Calculated properties

At the PBEsol level, Cu2GaAlO4 (P-3m1, no. 164) (+0.5% uniaxial strain along [11-20]) (remark: without LO-TO splitting) shows an ω_max(Γ) of 774 1/cm.

According to PBEsol, a free-standing 2D crystal of CoO2 (+1.6% uniaxial strain in its plane, at right angles to a shortest lattice vector) has a DOS within ~0.2 eV of EF of 0.716 states/eV per atom, a spin polarisation of the electronic states near the Fermi level of -77.27 %, a highest spin moment of any atom of 0.762 μ_B, a total energy per atom referenced to zero strain of 2.034 meV per atom and a uniaxial membrane stress (negative in compression) of 1.950 N/m.

According to PBE, Mg2TiSiO6 (R3, no. 146) (remark: without LO-TO splitting) has an ω_max(Γ) of 704 1/cm.

According to LDA, InAl2P2As (Imm2, no. 44) has a calculated Eg of 1.24 eV.

According to SevenNet-l3i5 (machine-learned potential), CaMnSe3 (I4/m, no. 87) (+0.75% biaxial strain in the (110) plane) (remark: not the ground state; doubtful: it relaxed to a cell whose proportions differ from the given one's by over 8%) has a total energy per atom referenced to zero strain of 0.782 meV per atom and an average in-plane normal stress (+ tensile, − compressive) of 0.728 GPa.

At the PBE+U level, K2NaVO3 (P42/mnm, no. 136) shows an a-axis lattice constant of 9.605 Å and a c-axis length of 5.311 Å.

At the PBE level, Cs2Pb2Cl3Br3 (P-4m2) shows a heat of formation of -1.47 eV/atom.

According to PBE, Ag3In4Sn (Pm) has a DOS within ~0.2 eV of EF of 0.371 states/eV per atom.

At the MACE-MPA-0 (machine-learned potential) level, Zn5S4Se (R3m, no. 160) shows a min. optical phonon freq. at Γ (imag. as negative) of 42.79 1/cm.

As measured, unstrained NiFe (P4/mmm) has a volume of 11.49 Å³/atom (diffraction). At the EAM (force field) level, L10 NiFe (-1.5% uniaxial strain along [001]) shows a V/N of 10.3 Å³ per atom.

At the MACE-MPA-0 (machine-learned potential) level, Na3SbS4 (I-43m, no. 217) shows a heat of formation of -0.78 eV/atom.

At the LDA level, Ni3Al5 (P4/mmm, no. 123) (-2% biaxial strain in the (001) plane) (remark: doubtful: the k-mesh, or the interpolation on it, may be too coarse) shows a DOS within ~0.2 eV of EF of 0.273 states/eV per atom.

According to PBEsol, NiAs-type CrSb (P63/mmc, no. 194) (at 5 GPa) has a min. optical phonon freq. at Γ (imag. as negative) of 154.3 1/cm.

According to PET-OMAD-S (machine-learned potential), CdHgS2 (R3m) has a V/N of 25.0 Å³ per atom.

At the PBE level, a free-standing 2D crystal of WNbTe4 (+4% biaxial strain in its plane) shows a DOS within ~0.2 eV of EF of 0.640 states/eV per atom.

According to LDA, Pb4SSeTe2 (C2/m) (+1.5% uniaxial strain along [100], other dimensions held) has a total energy per atom referenced to zero strain of 1.539 meV per atom and a uniaxial stress σ (positive in tension) of 1.159 GPa.